First-principles data

Calculations on Pb4 Sn1 Te7 Zn2 (R3m) with r²SCAN yield a volume of 33.2 Å³ per atom.

Calculations on F1 Ir1 S1 (R3m) with r²SCAN+D3(BJ) yield a volume of 15.8 Å³ per atom.

In experiments on unstrained SnSe (Fm-3m), the volume is 27.27 Å³/atom (diffraction). With DFT-LDA, we obtain for SnSe (P3m1) (-2.4% biaxial strain in the (0001) plane) (remark: doubtful: it relaxed to a cell whose proportions differ from the given one's by over 8%) a volume of 27.2 Å³ per atom.

With GGA-PBEsol, we obtain for Ir7 Ru1 (P-6m2) a volume of 14.0 Å³ per atom.

With TM, we obtain for Ge1 La1 P1 Ru2 (I4mm) a volume of 17.5 Å³ per atom.

With GGA-PBEsol, we obtain for Pb4SSeTe2 (R3m) (at 3 GPa) a volume of 28.5 Å³ per atom.

With vdW-DF3-opt1, we obtain for Ta3VW4 (P4/mmm) a volume of 16.0 Å³ per atom.

Calculations on Nb10CoRh (C2/m) with r²SCAN yield a volume of 16.9 Å³ per atom.